[r²SCAN] triclinic GdHf3Ti8O23Cl (space group P1) (remark: the magnetic order is undecided): highest magnetic moment on any atom = 6.79 μB, μ_0M_s = 0.19 T
[r2SCAN0] monoclinic LiSr15(O2)16 (space group Cm) (remark: the magnetic order is undecided): highest magnetic moment on any atom = 0.35 μB, μ_0M_s = 0.02 T
[r2SCANh] Ti15Sn4WO40 (space group P1): highest magnetic moment on any atom = 0.57 μB, μ_0M_s = 0.04 T
[r2SCAN+U] Ni4In2RhSbO12 (space group R3) (remark: the magnetic order is undecided): highest magnetic moment on any atom = 1.67 μB, μ_0M_s = 0.32 T, spin polarization ratio at the Fermi energy (absolute value) = 100 %
[r²SCAN] hexagonal Sc6RuSb2 (space group P-62m) (remark: the magnetic order is undecided): highest magnetic moment on any atom = 0.17 μB, μ_0M_s = 0.03 T, spin polarization ratio at the Fermi energy (absolute value) = 25 %, E(lowest non-FM order) − E(FM) = 1 meV per magnetic atom
[r²SCAN] KMnSe2 (space group I-42d) (remark: the magnetic order is undecided): highest magnetic moment on any atom = 3.83 μB, μ_0M_s = 0.42 T, spin polarization ratio at the Fermi energy (absolute value) = 100 %, E(lowest non-FM order) − E(FM) = 1.8 meV per magnetic atom
[r²SCAN] monoclinic strontium ferrate(VI) (SrFeO4) (space group P21/c): highest magnetic moment on any atom = 1.27 μB, μ_0M_s = 0.00 T, E(lowest non-FM order) − E(FM) = -5 meV per magnetic atom
[r²SCAN] monoclinic Zr3C2Bi3 (space group C2/m): highest magnetic moment on any atom = 0.32 μB, μ_0M_s = 0.00 T, spin polarization ratio at the Fermi energy (absolute value) = 0.00 %, E(lowest non-FM order) − E(FM) = -21 meV per magnetic atom
[r2SCAN0] SrPd7BrF15 (space group R3) (remark: the magnetic order is undecided): highest magnetic moment on any atom = 1.52 μB, μ_0M_s = 0.07 T, E(lowest non-FM order) − E(FM) = -32 meV per magnetic atom
[r²SCAN] Ca2Co20CuB6 (space group Fm-3m): highest magnetic moment on any atom = 1.70 μB, μ_0M_s = 1.11 T, spin polarization ratio at the Fermi energy (absolute value) = 63 %, E(lowest non-FM order) − E(FM) = 79 meV per magnetic atom
[r2SCAN+U] tetragonal CrTaMo2O10 (space group P4/n): highest magnetic moment on any atom = 2.35 μB, μ_0M_s = 0.00 T, E(lowest non-FM order) − E(FM) = -8 meV per magnetic atom
[r²SCAN] rhombohedral Sc3HfN (space group R-3m) (remark: the magnetic order is undecided): highest magnetic moment on any atom = 0.50 μB, spin polarization ratio at the Fermi energy (absolute value) = 3 %
[r2SCAN+rVV10] rhombohedral CsRbAg (space group R3m) (remark: the magnetic order is undecided): highest magnetic moment on any atom = 0.03 μB, μ_0M_s = 0.03 T, spin polarization ratio at the Fermi energy (absolute value) = 2 %
[r²SCAN] cubic Fe2Pd6B (space group Fm-3m): highest magnetic moment on any atom = 3.59 μB, μ_0M_s = 0.00 T, spin polarization ratio at the Fermi energy (absolute value) = 0.00 %, E(lowest non-FM order) − E(FM) = -94 meV per magnetic atom
[r²SCAN] triclinic K3Fe2Co10As36 (space group P-1) (remark: the magnetic order is undecided): highest magnetic moment on any atom = 0.13 μB, μ_0M_s = 0.01 T, spin polarization ratio at the Fermi energy (absolute value) = 49 %, E(lowest non-FM order) − E(FM) = 1 meV per magnetic atom
[r2SCAN+U] orthorhombic Mg11Ni24VO36 (space group Cmmm): highest magnetic moment on any atom = 2.23 μB, μ_0M_s = 0.05 T, E(lowest non-FM order) − E(FM) = -72 meV per magnetic atom
[r2SCAN+U] tetragonal Mn2GeO6 (space group P42/mnm): highest magnetic moment on any atom = 2.54 μB, μ_0M_s = 0.00 T, E(lowest non-FM order) − E(FM) = -18 meV per magnetic atom
[r²SCAN] orthorhombic CaNi5 (space group Cmcm): highest magnetic moment on any atom = 0.73 μB, μ_0M_s = 0.38 T, spin polarization ratio at the Fermi energy (absolute value) = 64 %, E(lowest non-FM order) − E(FM) = 28 meV per magnetic atom
[r2SCAN+U] Pb4BiFeTi4O15 (space group Cmm2): highest magnetic moment on any atom = 3.77 μB, μ_0M_s = 0.00 T, E(lowest non-FM order) − E(FM) = -19 meV per magnetic atom
[r2SCAN+U] orthorhombic lithium copper vanadate (LiCuVO4) (space group Imma): highest magnetic moment on any atom = 0.67 μB, μ_0M_s = 0.00 T, E(lowest non-FM order) − E(FM) = -4 meV per magnetic atom [measured: ordered moment 0.31 μB (orthorhombically distorted inverse spinel, single crystal, for Cu, elastic neutron diffraction), saturation moment per atom 0.1643 μB (single crystal, in a saturating field, along c, 1.3 K, pulsed-field magnetisation)]
[r2SCAN+U] trigonal Mn4Nb2O9 (space group P-3c1): highest magnetic moment on any atom = 4.20 μB, μ_0M_s = 0.00 T, E(lowest non-FM order) − E(FM) = -42 meV per magnetic atom [measured: ordered moment 5 μB (ordered corundum, for Mn)]
[r²SCAN] Sc6Ta2C7 (space group Fm-3m) (remark: the magnetic order is undecided): highest magnetic moment on any atom = 0.03 μB, μ_0M_s = 0.06 T, spin polarization ratio at the Fermi energy (absolute value) = 47 %
[r2SCAN+rVV10] rhombohedral VSb2I2 (space group R-3m) (remark: the magnetic order is undecided): highest magnetic moment on any atom = 2.70 μB, μ_0M_s = 0.21 T, E(lowest non-FM order) − E(FM) = 1 meV per magnetic atom
[r²SCAN] LaCo3Pt2 (space group P6/mmm) (remark: the magnetic order is undecided): highest magnetic moment on any atom = 2.02 μB, μ_0M_s = 0.67 T, spin polarization ratio at the Fermi energy (absolute value) = 65 %, E(lowest non-FM order) − E(FM) = 0.0 meV per magnetic atom